We ran HISS on SrZn5 (space group P6/mmm) and found that its DOS within ~0.4 eV of EF is 0.315 states/eV per atom.
When a neutral Hf vacancy in HfCo2P2 (space group P-3m1) (30-atom cell, from the pure elements) is calculated with PBEsol, the energy of formation is 3.59 eV.
When a (101)-oriented MgZr3Co2 surface (space group P4/mmm) (11.8 Å thick) is calculated with HSE06 (remark: doubtful: it includes the strain energy of another functional's geometry), the γ_surf is 1.96 J m⁻².
We ran HSE06+D3 on a nanosheet of ZrGeSSe3 (space group Cmc21) (2-layer slab) and found that its cleavage energy is 0.28 J m⁻².
We ran optB88-vdW on a (101)-oriented Zr4IrPt surface (space group P4/mcc) (8.4 Å thick) (remark: doubtful: it includes the strain energy of another functional's geometry) and found that its γ_surf is 2.01 J m⁻².
When K substituting for Sr in SrTa2O6 (space group Pnma) (1 in 4) is calculated with r2SCAN, the total spin moment per cell is 1 μB and the maximum spin magnetic moment on a single atom is 0.531 μB.
When the (10-11) surface of Ir3Cu2 (space group R-3m) (9.2 Å film) is calculated with BLYP, the E_vac − EF is 4.56 eV.
When a neutral copper vacancy (next to 4 Ag and 8 Cu) in IrAgCu6 (space group P4/mmm) (32-atom cell, chemical potentials of the pure elements) is calculated with HSE06 (remark: doubtful: it includes the strain energy of another functional's geometry), the energy of formation is 0.76 eV.
We ran PBEsol on Zr8CrFe2Pt (space group C222) (remark: doubtful) and found that its maximum spin magnetic moment on a single atom is 0.437 μB.
When the (11-20) surface of KNaCd2Sb2 (space group P-3m1) (9.6 Å film) is calculated with OFR2, the ionization potential (IP) is 3.78 eV.
We ran r2SCAN on mercury on the aluminum site in Au5Ag4Al (space group P4/mmm) (1 out of 4) and found that its ΔE_sub is 1.55 eV.
When scandium on the calcium site (9-fold site) in Ca3Ni2Ga3 (space group P21/m) (1 out of 12) is calculated with r2SCAN+SOC (remark: doubtful: it includes the strain energy of another functional's geometry), the ΔE_sub is -0.28 eV.
When RuPt2O6 (space group P-31m) is calculated with optB88-vdW, the cell volume per atom is 11.8 Å³ per atom.
We ran N12 on In substituting for Ga in Ta2GaC MAX phase (space group P63/mmc) (1 in 8) and found that its DOS within ~0.4 eV of EF is 0.353 states/eV per atom.
When Fe4Co3Pd (space group I4/mmm) is calculated with PBEsol, the lowest ω_opt(Γ) (< 0 if imaginary) is 136.9 cm⁻¹.
We ran HSE06 on a (11-20) film of Rb4BeP2 (about 9 Å thick (on the ordered crystal's own axes), with Mg for the outermost Be) and found that its calculated minimum direct band gap is 0.854 eV.
When a (100)-oriented slab of Fe4Pd4Ni5 (ca. 9 Å thick, in the ordered crystal's own setting, outermost Fe sites occupied by Co) is calculated with HSE06, the maximum spin magnetic moment on a single atom is 3.559 μB.
We ran PBEsol on Pd2Bi (space group Cmc21) and found that its cell volume per atom is 18.5 Å³ per atom.
Experimentally, MnAlGe (P4/nmm) has a volume of 15.15 Å³/atom (diffraction). We ran r2SCAN on Cu2Sb-type MnAlGe (space group P4/nmm) and found that its cell volume per atom is 14.8 Å³ per atom.
We ran HSE06 on a neutral strontium vacancy (next to 4 Ag and 3 Ga) in Sr2AgGa (space group P21/m) (32 atoms per supercell) and found that its DOS within ~0.4 eV of EF is 0.588 states/eV per atom.
When a nanosheet of ordered InSe0.75S0.25 is calculated with HSE06 (remark: doubtful), the ionization potential (IP) is 6.56 eV.
We ran PBEsol+SOC on the (101) surface of U2O2Te (space group I4/mmm) (11.1 Å film) and found that its maximum spin magnetic moment on a single atom is 2.312 μB and its max. abs. orbital moment on a single atom is 3.009 μB.
We ran SCAN+rVV10 on FrNa2AsS4 (space group I-42m) (remark: doubtful: it includes the strain energy of another functional's geometry) and found that its E_form is -0.99 eV/atom.
We ran SOGGA on tin on the antimony site in LiMnSb (space group P4/nmm) (1 out of 8) (remark: doubtful) and found that its total spin moment per cell is 0.001 μB and its maximum spin magnetic moment on a single atom is 3.874 μB.